compound	symmetry	case	functional	cell volume per atom [Å^3/atom]	experiment
CuC₂N₂H₁₀Cl₄	P2₁/c	-	r²SCAN+rVV10	10.9	-
Tl₂MoF₅ (thallium molybdenum fluoride)	C2/c	-	r²SCAN+U	18.1	-
BF₃Mg₃O₃	P6₃/m	-	r²SCAN+rVV10	10.3	volume = 10.41 Å³/atom (diffraction)
Hf₂P (hafnium phosphide)	I4/mcm	-	DFT-r2SCAN	17.7	-
orthorhombic OPb	-	-	r²SCAN+rVV10	19.2	volume = 19.22 Å³/atom (diffraction)
Cs₃Mn₃V₄O₁₆ (cesium manganese vanadium oxide)	P1̄	-	r²SCAN+U	16.8	volume = 16.60 Å³/atom (diffraction)
Sc₂Fe₃Al intermetallic	P6₃/mmc	-	DFT-r2SCAN	15.3	-
C₅H₁₁PN₂F₄	P1̄	-	r²SCAN+rVV10	8.2	volume = 8.93 Å³/atom (173 K, diffraction)
Al₂PSb	I4̄2d	-	DFT-r2SCAN	24.6	-
B1 CsF	-	nonmagnetic calculation	DFT-r2SCAN	27.2	CsF (Fm-3m): volume = 27.11 Å³/atom (diffraction)
SrIr₄B₄ (strontium iridium boride)	P4₂/n	-	DFT-PBEsol	12.8	-
Gd₂Co₂Al intermetallic	Immm	-	DFT-r2SCAN	19.2	volume = 19.27 Å³/atom (diffraction)